DFT results

Crystal	Space group	Case	Method	Remark	Result	experimental value
tetragonal GaAl3P2As2	No. 115	germanium substituting for aluminum (next to 4 As), substitution level 1/12	r2SCAN	-	a-axis length 3.946 Å; unit-cell edge length c 11.16 Å; ⟨d_NN⟩ (dopant site, 4-fold coordination) 2.517 Å; relative variation of the volume per atom 0.572 %	-
rhombohedral MgY3N	No. 167	-	r2SCAN	-	a-axis length 6.891 Å; unit-cell edge length c 16.91 Å; density ρ 4.368 g/cm3; mean nearest-neighbour (NN) spacing 2.616 Å; smallest interatomic separation 2.442 Å	-
trigonal Li2UN2	No. 164	carbon substituting for nitrogen, substitution level 1/18	PBEsol	-	a-axis length 3.460 Å; unit-cell edge length c 5.471 Å; ⟨d_NN⟩ (dopant site, 7-fold coordination) 2.274 Å; relative variation of the volume per atom 0.487 %	-
tetragonal PtNiCu2	No. 123	-	r2SCAN	-	a-axis length 3.653 Å; unit-cell edge length c 3.686 Å	-
monoclinic WMoSTe3	No. 8	-	r2SCAN+rVV10	-	a-axis length 6.886 Å; lattice parameter b 27.88 Å; unit-cell edge length c 3.443 Å	-
orthorhombic barium zinc oxide	No. 63	-	r2SCAN	-	a-axis length 3.478 Å; lattice parameter b 11.99 Å; unit-cell edge length c 5.945 Å	-
In2Si2O7	C2/m	V substituting for In, 1 in 6	HSE06	-	a-axis length 6.572 Å; lattice parameter b 8.585 Å; unit-cell edge length c 4.692 Å; ⟨d_NN⟩ (dopant site, 6-fold coordination) 2.042 Å; relative variation of the volume per atom -2.019 %	-
hexagonal KMnCO3F	No. 188	chromium substituting for manganese, substitution level 1/6	HSE06	not the ground state	a-axis length 5.177 Å; unit-cell edge length c 8.406 Å; ⟨d_NN⟩ (dopant site, 5-fold coordination) 2.087 Å; relative variation of the volume per atom -0.267 %	-
tetragonal Ba3Sn2O7	No. 139	-	r2SCAN	-	a-axis length 4.148 Å; unit-cell edge length c 21.56 Å	a = 4.129, c = 21.46 Å (powder)
HfZrTi2N4	R-3m	O substituting for N (next to 3 Hf and 3 Ti), 25% O	r2SCAN	-	a-axis length 3.130 Å; ⟨d_NN⟩ (dopant site, 6-fold coordination) 2.289 Å; relative variation of the volume per atom 0.864 %	-
tetragonal HfNiSi2	No. 129	silver substituting for nickel, substitution level 1/8	r2SCAN	-	a-axis length 3.683 Å; unit-cell edge length c 8.848 Å; ⟨d_NN⟩ (dopant site, 12-fold coordination) 2.685 Å; relative variation of the volume per atom 1.600 %	-
CoIn4	R-3m	-	r2SCAN	-	a-axis length 6.984 Å; unit-cell edge length c 8.632 Å	-